How well do first-principles methods describe RaF2 (Fm-3m)?

### Lattice constant a
| source | value | notes |
|---|---|---|
| HSE06 | 6.4 Å | calculated |
| lab | 6.368 Å | fluorite type |
| lab | 6.381 Å | fluorite type (C1) |
| lab | 6.38 Å | CaF2 type, X-ray diffraction |
| lab | 6.37 Å | fluorite type |

### Density
| source | value | notes |
|---|---|---|
| PBE0 | 6.7 g/cm³ | calculated |
| r2SCAN+U | 6.72 g/cm³ | calculated |
| r2SCAN | 6.72 g/cm³ | calculated |
| r2SCAN0 | 6.79 g/cm³ | calculated |
| r2SCAN+rVV10 | 6.83 g/cm³ | calculated |
| HSE06 | 6.689 g/cm³ | calculated |
| lab | 6.7 g/cm³ | cubic, 298 K |
| lab | 6.74 g/cm³ | CaF2 type, X-ray diffraction |
| lab | 6.75 g/cm³ | C1 |

### Volume
| source | value | notes |
|---|---|---|
| r2SCAN0 | 21.52 Å³/atom | calculated |
| HISS | 21.66 Å³/atom | calculated |
| HSE06 | 21.85 Å³/atom | calculated |
| r2SCAN+D3(BJ) | 21.56 Å³/atom | calculated |
| r2SCAN-L | 21.59 Å³/atom | calculated |
| PBE0 | 21.82 Å³/atom | calculated |
| r2SCAN+SOC | 21.7 Å³/atom | calculated |
| PET-MAD-S 1.6+D3(BJ) (machine-learned potential) | 22.32 Å³/atom | calculated |
| r2SCAN+U | 21.76 Å³/atom | calculated |
| r2SCAN | 21.75 Å³/atom | calculated |
| PET-MAD-S 1.6 (machine-learned potential) | 22.51 Å³/atom | calculated |
| r2SCAN+rVV10 | 21.39 Å³/atom | calculated |
| r2SCAN+D4+SOC | 21.55 Å³/atom | calculated |
| PBEsol | 21.14 Å³/atom | calculated |
| lab | 21.52 Å³/atom | diffraction |